First-principles data

tetragonal NbNO (space group I4<sub>1</sub>md), +1% uniaxial strain along [110]; WC; volume 13 Å³ per atom [lab value: unstrained NbNO (P21/c): volume 10.65 Å³/atom (diffraction)]
monoclinic ZrTa<sub>2</sub>W<sub>3</sub>C<sub>6</sub> (space group Cm); GGA-PBE; shortest distance from C to its first shell of neighbours 2.098 Å; longest distance from C to its first shell of neighbours 2.363 Å
NaY2FeO6 (space group R-3), +1.5% uniaxial strain along [0001]; r²SCAN; lattice constant a 5.594 Å; lattice constant c 13.04 Å; density 4.972 g/cm³; mean distance to the nearest neighbour 1.965 Å; shortest distance from O to its first shell of neighbours 1.851 Å; longest distance from O to its first shell of neighbours 1.851 Å
trigonal GaAlSb<sub>2</sub> (space group P3m1), -3% biaxial strain in the (11-20) plane; LDA; lowest optical phonon at the zone centre (negative if imaginary) 32.55 cm⁻¹
hexagonal Al<sub>2</sub>SeS (space group P-6m2), +2.4% biaxial strain in the (0001) plane; revPBE+D3(BJ); calculated band gap 1.1 eV
rhombohedral Pb<sub>3</sub>Sn<sub>2</sub>S<sub>2</sub>Se<sub>3</sub> (space group R3m); GGA-PBE; calculated smallest direct gap 0.303 eV
wurtzite ZnS (space group P63mc), started as wurtzite; Stillinger-Weber (force field); volume 20 Å³ per atom [lab value: volume 19.81 Å³/atom (diffraction)]
orthorhombic Cd<sub>2</sub>SeTe (space group Pmc2<sub>1</sub>); SevenNet-0 (machine-learned potential); volume 33 Å³ per atom
trigonal Sc<sub>2</sub>GeSb<sub>2</sub>Se<sub>7</sub> (space group P-3m1), +0.75% biaxial strain in the (0001) plane; HSE; calculated smallest direct gap 0.769 eV
cubic CsCdCl<sub>3</sub> (space group Pm-3m); GGA-PBEsol; shear modulus (Hill average) 16.49 GPa; Young's modulus (Hill average) 42.97 GPa; elastic constant C11 65.22 GPa; elastic constant C12 21.79 GPa; elastic constant C44 13.71 GPa
K5RbCl6 (space group C2/m), +0.75% biaxial strain in the (100) plane; GGA-PBEsol; mean electron effective mass 0.43 electron masses
monoclinic Pb<sub>8</sub>Se<sub>7</sub>Te (space group C2/m), +1% biaxial strain in the (100) plane; HSEsol; calculated band gap 0.6 eV
tetragonal TaSi<sub>5</sub>Ge<sub>6</sub> (space group P-4m2), at 2 GPa; vdW-DF; volume 23 Å³ per atom
rhombohedral InBPSb (space group R3m), at 3 GPa; GGA-PBEsol; lattice constant a 3.852 Å; lattice constant c 19.40 Å; density 5.562 g/cm³; mean distance to the nearest neighbour 2.168 Å
WPt6Al6 (space group Cm), -3% biaxial strain in the (001) plane, other dimensions held; GGA-PBEsol; mean distance to the nearest neighbour 2.484 Å; shortest distance from W to its first shell of neighbours 2.571 Å; longest distance from W to its first shell of neighbours 3.290 Å
tetragonal BiTiO<sub>3</sub> (space group P4mm); LDA; net magnetic moment 0.0 μB per atom